In the lab, Ar (Fm-3m) shows a band gap of 14.2 eV (exciton series limit in absorption and reflection).
Q: What does RS-DDH give for hcp Ar [P6₃/mmc]?
A: The computed smallest direct gap is 14.07 eV.

Task: estimate the MS2 result for Nb1 O10 Sb1 Ta2 [Pm].
Answer: computed smallest direct gap 2.614 eV

Task: estimate the HSE06 result for Cd6 O8 Zr1 [Fm3̄m] (at 2 GPa).
Answer: computed smallest direct gap 1.601 eV

Task: estimate the HSEsol result for Ag2CdZn3Ga2S8 [P1] (+1.5% uniaxial strain along [010]).
Answer: computed smallest direct gap 2.543 eV

Task: estimate the HSE06+D3 result for C₁₂H₁₈Cd₂Cl₄N₆S₂ [P1̄].
Answer: computed smallest direct gap 4.378 eV

Q: What does B3PW91 give for C₂H₅Cl [P2₁/c] (at 1 GPa)?
A: The computed smallest direct gap is 7.538 eV.

Q: What does HSE06 give for Hg2 Mg3 Te6 Zn1 [Cm] (on the lattice of Cd3Hg2ZnTe6)?
A: The computed smallest direct gap is 1.561 eV.

As measured, Cl5 Nb1 (C2/m) has a band gap of 2.7 eV.
Task: estimate the PBE0 result for Cl5 Nb1 [P6₃/mmc].
Answer: computed smallest direct gap 4.713 eV

Q: What does rVV10 give for Cl2 O1 [I4₁/amd]?
A: The computed smallest direct gap is 1.326 eV.

Q: What does DD-RSH-CAM give for C₈H₁₀N₂O₆ [P1] (at 1.5 GPa)?
A: The computed smallest direct gap is 7.064 eV.

Q: What does HSE06 give for Cu2 Na1 S4 V1 [P4̄2m] (+2.4% uniaxial strain along [110])?
A: The computed smallest direct gap is 2.194 eV, the energy relative to the unstrained cell is 1.627 meV/atom and the uniaxial stress, positive in tension is 0.968 GPa.

As measured, Br3 La1 (P63/m) has an optical gap of 5.4 eV (10 K, synchrotron luminescence excitation spectra).
Q: What does PBEsol+D3(BJ) give for Br3 La1 [P6₃/mmc]?
A: The computed smallest direct gap is 2.481 eV.

Q: What does rVV10 give for C₁₄H₈Se₂ [P2₁/c] (+2% biaxial strain in the (100) plane, other dimensions held)?
A: The computed smallest direct gap is 2.302 eV.

In the lab, As2 In3 P1 (alloy, F-43m) shows a band gap of 0.7 eV (0 K, transmission edge and photoluminescence).
Q: What does HSE06 give for As2 In3 P1 [I4̄m2]?
A: The computed smallest direct gap is 0.700 eV and the hole mass (harmonic mean over directions) is 0.104 m_e.

Q: What does HSE06 give for Al4 As2 Ga1 In1 P4 [Cm]?
A: The computed smallest direct gap is 2.386 eV.

Task: estimate the PBE0@PBE result for ordered Hf₀.₂₅Zr₀.₇₅O₂ [P4̄m2].
Answer: computed smallest direct gap 6.900 eV

Q: What does r²SCAN+rVV10 give for SrPbCl6 [R-3m] (on the lattice of SrPtCl6)?
A: The computed smallest direct gap is 1.329 eV.

Task: estimate the SG4 result for Cd2 O7 Ta2 [C2/m] (on the lattice of Ca2Ta2O7).
Answer: computed smallest direct gap 3.349 eV

Task: estimate the PBEsol result for half-Heusler TiPtGe (+1.5% uniaxial strain along [110]).
Answer: computed smallest direct gap 1.762 eV

Q: What does DD-RSH-CAM give for O6 Pt1 Y2 Zn1 [R3̄]?
A: The computed smallest direct gap is 4.793 eV.

Q: What does HSE06 give for Bi1 O4 P1 [I4₁/amd]?
A: The computed smallest direct gap is 6.095 eV and the median energy of the optical transitions is 9.846 eV.

Task: estimate the HSE06 result for Cd1 Hg2 S1 Te2 [I4̄m2] (on the lattice of Hg2ZnSTe2).
Answer: computed smallest direct gap 0.665 eV

Q: What does r²SCANh give for scheelite-type BaWO4 [I41/a] (+6.75% shear strain between [001] and [110])?
A: The computed smallest direct gap is 6.122 eV.

Q: What does r²SCAN give for Hf1 O5 Y2 [Cmcm] (+2.4% biaxial strain in the (001) plane, other dimensions held)?
A: The computed smallest direct gap is 4.661 eV.

Q: What does HSE06 give for H8N2ClF [F-43m] (at 2.5 GPa)?
A: The computed smallest direct gap is 7.525 eV.

Task: estimate the LAK result for Al2 Ba1 Bi2 O7 [R32].
Answer: computed smallest direct gap 3.993 eV

Task: estimate the HSE06+D3 result for C₅H₅NO₃S [P2₁/c] (at 1.5 GPa).
Answer: computed smallest direct gap 4.334 eV

Task: estimate the B1WC result for CO2 [Pbcn].
Answer: computed smallest direct gap 8.311 eV

Experimentally, unstrained AgCd2GaS4 (orthorhombic, Pmn21) has an optical gap of 2.15 eV (300 K).
Q: What does HSE06 give for AgCd2GaS4 [Pmn21] (-3.6% uniaxial strain along [001])?
A: The computed smallest direct gap is 2.352 eV.

Q: What does GW (G0W0@r²SCAN) give for Al2 B1 In2 P5 [Cm] (-1.2% biaxial strain in the (010) plane)?
A: The computed smallest direct gap is 1.546 eV.

Q: What does LDA give for Au1 Cu1 K2 Se2 [C2/m]?
A: The computed smallest direct gap is 1.462 eV.

Q: What does r²SCAN give for Ga3N2P [R32]?
A: The computed smallest direct gap is 2.182 eV.